First-principles data

cubic Cu3AsSe4 (P-43m, no. 215) | rMS-RPBEl | volume 21.8 Å³/atom
wurtzite MgTe (P63mc), -3% uniaxial strain along [11-20] | hybrid DFT (HSE06) | volume 33.3 Å³/atom [experimental value: unstrained MgTe (P63mc): volume = 32.42 Å³/atom (diffraction)]
tetragonal SnMoHf (I4mm, no. 107) | DFT-LDA | volume 18.4 Å³/atom
tetragonal Al2Ni (I4/mcm, no. 140) | r2SCAN+rVV10 | volume 13.5 Å³/atom
rhombohedral CuAgF6 (R-3, no. 148), +1.2% biaxial strain in the (11-20) plane | r2SCAN+D4 | volume 12.4 Å³/atom
tetragonal MnCuCaGe2 (I-4m2, no. 119) | DFT (r2SCAN) | volume 18.2 Å³/atom
tetragonal SnInCu (P4/nmm, no. 129) | DFT (PBEsol) | volume 21.1 Å³/atom
rhombohedral PtMnH6 (R-3, no. 148) | DFT (r2SCAN) | volume 8.6 Å³/atom
rhombohedral ordered Mg0.5Cd0.5O (R-3m, no. 166), +0.8% biaxial strain in the (0001) plane | DFT (r2SCAN) | volume 11.3 Å³/atom
triclinic Bi4MgO8 (P-1, no. 2) | r2SCAN+D3(BJ)-ATM | volume 15.1 Å³/atom
CsLiS (P4/nmm) | LAK | volume 26.5 Å³/atom
rock-salt strontia, +1.6% biaxial strain in the (001) plane | PET-OMat-S (machine-learned potential) | volume 18.0 Å³/atom [experimental value: unstrained SrO (Fm-3m): volume = 17.19 Å³/atom (298 K, diffraction)]
PbHfO3 (R3m) | PET-OMAD-S (machine-learned potential) | volume 14.1 Å³/atom [experimental value: PbHfO3 (Pbam): volume = 14.12 Å³/atom (diffraction)]
orthorhombic Zn4SSeTe2 (Amm2, no. 38) | r2SCAN+SOC | volume 24.7 Å³/atom
wurtzite ZnTe (P63mc), +2.4% biaxial strain in the (10-10) plane | DFT (r2SCAN) | volume 29.5 Å³/atom [experimental value: unstrained ZnTe (P63mc): volume = 27.59 Å³/atom (diffraction)]
cubic Ir2CuRu (Fm-3m, no. 225) | DFT-LDA (remark: doubtful) | volume 13.3 Å³/atom
trigonal InGaAsSb (P3m1, no. 156), +0.75% biaxial strain in the (11-20) plane | DFT (PBEsol) | volume 28.7 Å³/atom
tetragonal GaYO2Te (P4mm, no. 99) | SevenNet-0 (machine-learned potential) | volume 19.5 Å³/atom
rhombohedral Zn2Zr3Y2 (R3m, no. 160) | DFT (r2SCAN) | volume 22.9 Å³/atom
monoclinic Sn3S2Se4 (Cm, no. 8), +1.5% biaxial strain in the (001) plane | rVV10 | volume 26.3 Å³/atom
orthorhombic CuIrW2 (Fmmm, no. 69) | HISS | volume 14.2 Å³/atom
Mo3Co3Al2 (R32), at 12 GPa | DFT (r2SCAN) | volume 12.6 Å³/atom
monoclinic W5Y (P2/m, no. 10) | PET-MAD-S 1.6 (machine-learned potential) | volume 17.4 Å³/atom
monoclinic VZr2CN (C2, no. 5) | DFT (r2SCAN) | volume 13.2 Å³/atom
rhombohedral bismuth (R-3m, no. 166) | DFT-LDA | volume 33.8 Å³/atom [experimental value: volume = 35.39 Å³/atom (diffraction)]
orthorhombic Si2Ge3C (Imm2, no. 44) | GFN1-xTB (tight binding) | volume 19.5 Å³/atom
monoclinic As3AlN3Sb (Cm, no. 8) | DFT (PBEsol) | volume 16.2 Å³/atom
SnGe3C6 (I-4m2) | DFT (r2SCAN) | volume 11.5 Å³/atom
rhombohedral AlMo2C (R-3m, no. 166) | SOGGA11 | volume 13.6 Å³/atom
tetragonal AlGa4P4As (I-4m2, no. 119) | DFT (PBEsol) | volume 20.7 Å³/atom
KInGe (P-6m2) | DFT (PBEsol) | volume 32.0 Å³/atom
AgGaO2 (I-42d), +2.4% uniaxial strain along [110] | SevenNet-0 (machine-learned potential) | volume 14.1 Å³/atom [experimental value: unstrained AgGaO2 (Pna21): volume = 13.59 Å³/atom (293 K, diffraction)]